Calculated properties

TiMoN2 (space group No. 194) by r²SCAN => bulk modulus 323 GPa
beta′-AgCd by r²SCAN => bulk modulus 88 GPa
GdThTe6 (space group No. 38) by r²SCAN => bulk modulus 35 GPa
tetragonal BaNi2As2 by r²SCAN => bulk modulus 70 GPa
ordered GeSe0.875S0.125 (space group No. 2) by r2SCAN+rVV10 => bulk modulus 29 GPa
CoZrF6 (space group No. 148) by r2SCAN+rVV10 => bulk modulus 22 GPa
Pa5Sc3 (space group No. 123) by r²SCAN => bulk modulus 73 GPa
Bi2CoTcO6 (space group No. 15) by r2SCAN+U => bulk modulus 117 GPa
PuPS4 (space group No. 2) by r2SCAN+rVV10 => bulk modulus 22 GPa
ZrPtZn5 (space group No. 123) by r²SCAN => bulk modulus 114 GPa
Sc4MgAg3 (space group Pmmm) by r²SCAN => bulk modulus 77 GPa
Zr4BN3 (space group No. 63) by r²SCAN => bulk modulus 236 GPa
Sr6ZrO8 (space group No. 225) by r²SCAN => bulk modulus 93 GPa
Co7PdSi16 (space group No. 225) by r²SCAN => bulk modulus 193 GPa
K2AgP (space group No. 63) by r2SCAN+rVV10 => bulk modulus 27 GPa
Cs2AgTaS4 (space group Fddd) by r2SCAN+rVV10 => bulk modulus 19 GPa
TlAsSe2 (space group P21/c) by r²SCAN => bulk modulus 16 GPa
Al4SiC4 (space group No. 62) by r²SCAN => bulk modulus 181 GPa; vs lab value: Al4SiC4 (P63mc): bulk modulus 182 GPa (powder, 295 K, energy-dispersive synchrotron X-ray diffraction to 6 GPa)
Mn2Rh (space group No. 139) by r2SCAN+rVV10 => bulk modulus 139 GPa
TaCoOs (space group No. 194) by r²SCAN => bulk modulus 295 GPa
ThAs (space group No. 225) by r²SCAN => bulk modulus 106 GPa; vs lab value: bulk modulus 118 GPa (high-pressure X-ray diffraction)
rock-salt CaSe by r²SCAN => bulk modulus 52 GPa; vs lab value: bulk modulus 51 GPa (equation of state)
AlTiN2 (space group No. 166) by DFT-LDA => bulk modulus 294 GPa
double perovskite Ba2CaIrO6 by r²SCAN => bulk modulus 122 GPa